- tetragonal IrPtAgAl (P4mm, tetragonal): DFT (PBE) orientation-averaged ρλ product 9.105 10⁻¹⁶ Ω m², (ρλ)_ab 7.505 10⁻¹⁶ Ω m², ρλ figure of merit for c-axis transport 15.87 10⁻¹⁶ Ω m², ν_VRH 0.348, longitudinal wave speed cL in a polycrystal 4.098 km s⁻¹, transverse elastic wave velocity in the polycrystal 1.976 km s⁻¹
- MnZnO2 (P3m1): rigid-ion Morse (force field) (remark: not the ground state) compression modulus 112 GPa
- FeNiB2 (Pmc21), +1.6% uniaxial strain along [010]: LAK calculated Eg 0.0 eV
- monoclinic IrPtGeSi (Pm, monoclinic): DFT (PBE) distance from germanium to the closest atom in its first coordination shell 2.475 Å, first-shell Ge bond distance (max.) 2.950 Å
- cubic MoRu2Al (Fm-3m, cubic): DFT (PBE) DOS near EF (about ±0.2 eV) 0.966 states/eV per atom, mean Fermi speed 2.391 10⁵ m/s
- pyrite-type CdSe2 (Pa-3, cubic): DFT (PBEsol) mean atomic volume 24 Å³/atom
- rhombohedral silver aluminum telluride (AgAlTe2) (R-3m, rhombohedral): DFT (PBE) lowest zone-center optical phonon frequency (negative if imaginary) 52.25 cm-1
- monoclinic TiVSi4 (P21/m, monoclinic): WC (remark: doubtful: it includes the strain energy of another functional's geometry) formation energy per atom -0.5 eV atom⁻¹
- tetragonal Cs2SnBrI5 (I4mm, tetragonal): DFT (PBEsol) mean atomic volume 42 Å³/atom
- galena (lead(II) sulfide), +0.75% (001) biaxial strain: optB86b-vdW strain-induced change in total energy 1.240 meV/atom, ⟨σ∥⟩ (tension positive) 1.107 GPa
- SnSi5C6 (Cm), -3.6% biaxial strain in the (001) plane: GFN1-xTB (tight binding) calculated Eg^dir 2.608 eV
- monoclinic InSc2AlN4 (P2/m, monoclinic): DFT (PBE) (remark: doubtful) harmonic average of the effective mass of holes over crystal directions 0.463 m_e
- Nb4C3N (Pm-3m): DFT (PBE) formation energy per atom -0.7 eV atom⁻¹
- Ta3AlC2 MAX phase: DFT (PBEsol) DOS near EF (about ±0.4 eV) 0.195 states/eV per atom
- cubic beryllium oxide (BeO) (F-43m, cubic), +1.6% (111) biaxial strain: DFT (PBE) lowest zone-center optical phonon frequency (negative if imaginary) 650.1 cm-1, average high-frequency dielectric constant 3.116; vs expt.: unstrained BeO (alpha, P63mc): electronic permittivity = 3 (300 K, approximate)
- trigonal In3Ga3Al2As8 (P3m1, trigonal), +2.4% (0001) biaxial strain: GFN1-xTB (tight binding) strain-induced change in total energy 9.221 meV/atom, ⟨σ∥⟩ (tension positive) 2.458 GPa
- hexagonal MoReSe4 (P-6m2, hexagonal): PET-OMat-S (machine-learned potential) (remark: doubtful: it includes the strain energy of another functional's geometry) formation energy per atom -0.4 eV atom⁻¹
- trigonal Al2InGa3As6 (P31m, trigonal), +1.6% biaxial strain parallel to (0001), zero out-of-plane strain: MACE-MPA-0 (machine-learned potential) (remark: without LO-TO splitting) top zone-centre optical mode 320 cm-1
- trigonal PtSnWS6 (P3m1, trigonal): rev-vdW-DF2 lattice constant a 3.506 Å, length of lattice vector c 16.85 Å, density 6.388 g/cm3, mean nearest-neighbour (NN) spacing 2.468 Å
- orthorhombic TaTi2Si6 (C222, orthorhombic): DFT (PBEsol) mean atomic volume 14 Å³/atom
- Sr3ZrTi2O9 (P4/mmm), +2.4% biaxial strain in the (001) plane: rigid-ion Morse (force field) strain-induced change in total energy 14.45 meV/atom, ⟨σ∥⟩ (tension positive) 7.082 GPa
- cubic Rb3Bi (Fm-3m), -0.75% uniaxial strain along [111]: PBE+D3 strain-induced change in total energy 0.202 meV/atom, uniaxial stress (tension positive) -0.164 GPa
- SrRuO3 (I4/mcm), +3% uniaxial strain along [110], other dimensions held: PW91 DOS near EF (about ±0.2 eV) 0.438 states/eV per atom, spin polarisation near the Fermi level -40.54 %, largest single-site spin moment (m_max) 1.324 Bohr magnetons; vs expt.: unstrained SrRuO3 (Pnma): ordered moment = 1.4 μB (for Ru, neutron powder diffraction)
- rhombohedral tungsten disulfide: SevenNet-l3i5+D3(BJ) (machine-learned potential) lowest zone-center optical phonon frequency (negative if imaginary) 242.9 cm-1
- orthorhombic PTO (PbTiO3) (Amm2, orthorhombic), -3% (100) biaxial strain: MACE-MPA-0 (machine-learned potential) strain-induced change in total energy 10.39 meV/atom, ⟨σ∥⟩ (tension positive) -4.817 GPa
- trigonal TaWC2 (P3m1, trigonal), [1-100] axis strained uniaxially by -3.6%: DFT (PBE) strain averaged over the two transverse directions 1.402 %
- rhombohedral Ca2AlNbS6 (R3, rhombohedral): DFT (PBE) (remark: doubtful) me* 1.03 m_e
- germanium telluride (GeTe), free-standing 2D crystal: HSE06 hybrid DFT calculated Eg 0.5 eV
- monoclinic Cd6SeTe5 (Cm, monoclinic), using the Hg6SeTe5 cell parameters: DFT (PBEsol) mean nearest-neighbour (NN) spacing 2.752 Å, average distance from the Cd site to its 4 nearest neighbors 2.796 Å
- monoclinic ZnCdGa4Se8 (C2, monoclinic): PET-OMat-S+D3(BJ) (machine-learned potential) lowest zone-center optical phonon frequency (negative if imaginary) 41.07 cm-1
- gray tin (tin): r2SCAN meta-GGA DOS near EF (about ±0.2 eV) 0.018 states/eV per atom
- monoclinic ZrTi3O8 (Pm, monoclinic): rigid-ion Morse (force field) mean atomic volume 18 Å³/atom